Calculated properties

(10-10)-oriented LiGaGe-type BeLiSb surface by r²SCAN+rVV10 → surface energy per unit area 0.8 J m-2
SnTeS (P21/c) by r2SCAN meta-GGA → r2SCAN electronic dielectric constant 7.36
(102)-oriented FePt2 surface (I4/mmm, tetragonal) by r2SCAN meta-GGA → work function φ 4.9 eV
OSn (Fm-3m, cubic), nonmagnetic calculation by r2SCAN meta-GGA → ΔE_f -0.7 eV per atom [expt.: OSn (P4/nmm): formation enthalpy = -285.8 kJ/mol (298 K)]
weberite O7Sb2Sr2 by DD-RSH-CAM with spin-orbit coupling → calculated energy band gap 5.0 eV [expt.: band gap = 4.0 eV (weberite)]
(10-11)-oriented GaI3O9 surface (P63, hexagonal) by r2SCAN meta-GGA (remark: may be polar) → surface energy per unit area 0.7 J m-2
InO8P2Y (I-4m2, tetragonal) by HSE06 hybrid DFT → calculated smallest direct gap 5.38 eV
NbSSe (R3m, rhombohedral) by rev-vdW-DF2 → sliding energy barrier 2.08 meV Å⁻², interlayer slip barrier (harder-to-shear interface if there are two) 2.08 meV Å⁻²
GeF4 (I-43m) by optB86b-vdW → net spin moment 0.0 μB/atom
monoclinic Gd2Mo3O12 by r²SCAN, with HSE06's ε∞ → ω_max(Γ) with LO–TO splitting 963 1/cm
(110)-oriented AlCrMgS4 surface (Imma, orthorhombic) by r2SCAN meta-GGA → VBM depth below vacuum 5.8 eV
rock-salt GaTe by r2SCAN meta-GGA → bulk elastic modulus 54 GPa [expt.: GaTe (C2/m): bulk modulus = 36.1 GPa (high-pressure diffraction)]